When YAuGe [P63mc] is calculated with PBEsol, the lattice constant a is 4.413 Å, the lattice constant c is 7.217 Å, the density is 9.782 g/cm³ and the mean distance to the nearest neighbour is 2.727 Å. In experiments on YAuGe (P63mc), a = 4.406, c = 7.301 Å (single crystal, 295 K, single-crystal X-ray diffraction).

When Ba2CuAu [P63/mmc] (uniaxially strained by -1.5% along [1-100]) is calculated with r2SCAN, the lattice constant a is 4.574 Å, the lattice constant c is 16.63 Å, the density is 5.835 g/cm³, the mean distance to the nearest neighbour is 2.988 Å, the shortest distance from Au to its first shell of neighbours is 2.642 Å and the longest distance from Au to its first shell of neighbours is 2.662 Å.

When Ca3CoC4 [C2/m] is calculated with r2SCAN, the lattice constant a is 15.19 Å, the lattice constant b is 3.587 Å, the lattice constant c is 4.614 Å, the density is 3.088 g/cm³, the mean distance to the nearest neighbour is 1.835 Å and the β of the conventional cell is 103.6 °.

We ran r2SCAN on Co3Si [P63/mmc] (uniaxially strained by -2.4% along [0001]) and found that its lattice constant a is 4.922 Å, its lattice constant c is 3.815 Å, its density is 8.502 g/cm³, its mean distance to the nearest neighbour is 2.378 Å, its shortest distance from Co to its first shell of neighbours is 2.378 Å and its longest distance from Co to its first shell of neighbours is 2.462 Å. Measurements on unstrained Co3Si (P63/mmc) find a = 4.98, c = 4.07 Å (powder).